We ran DFT-LDA on Ta$_{2}$VN$_{3}$ (10-11) in #189 (4.8-Å-thick slab) (remark: doubtful: it includes the strain energy of another functional's geometry) and found that its surface energy is 2.8 J/m².

When CdHgS$_{2}$ (11-20) in #160 (4.2-Å-thick slab) is calculated with HSE, the ionization energy is 6.4 eV.

When GeTi$_{2}$O$_{6}$ in #5 is calculated with GGA-PBEsol, the volume is 17 Å³ per atom.

We ran optB88-vdW on In on the Ge site (site 6 of 6) in Sn$_{2}$Ge$_{3}$ in #8 (1 of 18 replaced) and found that its density of states within about 0.4 eV of the Fermi level is 0.137 states/eV per atom.

We ran DFT-LDA on Se on the P site in Al$_{2}$AsP in #115 (1 of 8 replaced) (remark: doubtful: it includes the strain energy of another functional's geometry) and found that its substitution energy is 0.6 eV.

When the (001) surface plane of Si (silicon) (12.2 Å slab, dangling bonds saturated with H) is calculated with GGA-PBE, the electron affinity is 3.9 eV.

We ran GGA-PBEsol on tetragonal WSi2 in I4/mmm (under +2% of biaxial strain in the (001) plane) and found that its lattice constant a is 3.266 Å and its lattice constant c is 7.770 Å. Experimentally, unstrained WSi2 (tetragonal, I4/mmm) has a = 3.212, c = 7.88 Å.

When InGaP$_{2}$ in #31 is calculated with GGA-PBEsol, the calculated band gap is 1.0 eV. Measurements on InGaP2 (alloy, F-43m) find a band gap of 1.9 eV (295 K).

We ran rev-vdW-DF2 on an atomically thin sheet of Ge$_{2}$Sb$_{4}$SeTe$_{7}$ in #8 (2-layer) (remark: doubtful) and found that its work function is 4.5 eV.

When a neutral vacant Cd site in CdZnTe$_{2}$ in #156 (36-atom cell, μ$_{i}$ = μ$_{i}$(pure element)) is calculated with GGA-PBE, the formation energy is 2.2 eV.

We ran PET-OMAD-S (machine-learned potential) on Lu on the Zr site in HfZrTiSe$_{6}$ in #156 (1 of 4 replaced) (remark: doubtful: it includes the strain energy of another functional's geometry) and found that its substitution energy is 0.6 eV.

When TiVRuC in P-3m1 is calculated with PET-OMAD-S (machine-learned potential), the bulk modulus is 238 GPa.

When PbSnPCl in #160 is calculated with GGA-PBEsol, the density of states within about 0.4 eV of the Fermi level is 0.099 states/eV per atom.

We ran LDA+U on ScAlTaVO$_{8}$ in #82 and found that its electron effective mass is 1.05 electron masses.

When Bi on the Ge site (site 2 of 2) in Ge$_{5}$SiN$_{8}$ in #82 (1 of 10 replaced) is calculated with GGA-PBE, the substitution energy is 4.3 eV.

When CSi$_{3}$ in #11 is calculated with RPBE, the calculated band gap is 0.0 eV.

When the (110) surface of MoCrB2 in I41md (6.4 Å film) is calculated with WC (remark: doubtful), the density of states within about 0.2 eV of the Fermi level is 0.603 states/eV per atom.

When a neutral vacant Al site in Ga$_{2}$AlSb$_{3}$ in #156 (24-atom cell, μ$_{i}$ = μ$_{i}$(pure element)) is calculated with GGA-PBE, the formation energy is 2.0 eV.

We ran r²SCAN on Nb2Cd3Sb2P2 in Cmm2 and found that its formation energy is 0.0 eV per atom.

We ran RPBE on a neutral Al vacancy (6-fold site) in Ga2Al2GeO8 in Cm (26-atom cell) and found that its net spin moment of the cell is 3 μB and its largest spin moment on one atom is 0.413 μB.

We ran GGA-PBE on HfN (hafnium nitride) in #186 (remark: doubtful: it includes the strain energy of another functional's geometry) and found that its formation energy is -1.3 eV per atom. Experiment gives HfN (B1, Fm-3m) a formation enthalpy of -88.2 kcal/mol, or -1.91 eV/atom (298 K).

When a neutral vacant P site (next to 6 Y) in Y$_{3}$InP$_{4}$ in #221 (32-atom simulation cell) is calculated with r²SCAN, the density of states within about 0.4 eV of the Fermi level is 0.203 states/eV per atom.

When HfTiCSi (100) in #31 (9.1-Å-thick slab) is calculated with SevenNet-0 (machine-learned potential), the surface energy is 2.1 J/m².

We ran DFT-LDA on the (0001) surface of KMo3S3 in P63/m (6.6 Å film) and found that its calculated band gap is 0.0 eV.

When MoPAs (010) in #36 (5.8-Å-thick slab) is calculated with r²SCAN (remark: doubtful: it includes the strain energy of another functional's geometry), the surface energy is 1.1 J/m².

When PtNiGeSi (010) in #26 (5.9-Å-thick slab) is calculated with GGA-PBEsol, the density of states within about 0.2 eV of the Fermi level is 0.623 states/eV per atom.

When the (001) surface of Au in Fm-3m (12.2 Å film) is calculated with DFT-LDA (remark: doubtful: it includes the strain energy of another functional's geometry), the surface energy is 1.4 J/m². Experiment gives Au (fcc, Fm-3m) a mean surface energy of 1.4 J/m².

When a neutral vacant Sb site in stibiocolumbite (SbNbO$_{4}$) (48-atom cell, μ$_{i}$ = μ$_{i}$(pure element)) is calculated with r2SCAN+rVV10 (remark: doubtful: it includes the strain energy of another functional's geometry), the formation energy is 5.9 eV.

When Pt$_{2}$NiTe$_{3}$ (100) in #12 (8.3-Å-thick slab) is calculated with PW91 (remark: doubtful: it includes the strain energy of another functional's geometry), the surface energy is 0.5 J/m².

We ran GGA-PBEsol on the (111) surface plane of Nb$_{3}$Sn (niobium-tin) in #221 (9.6-Å-thick slab) and found that its work function is 4.6 eV.

We ran DFT-LDA on a sheet of CuSnO2 in P4mm (3 layers) (remark: doubtful) and found that its density of states within about 0.2 eV of the Fermi level is 0.314 states/eV per atom.

When Y2ScInN4 in R-3m is calculated with GGA-PBEsol (remark: doubtful: it includes the strain energy of another functional's geometry), the formation energy is -1.6 eV per atom.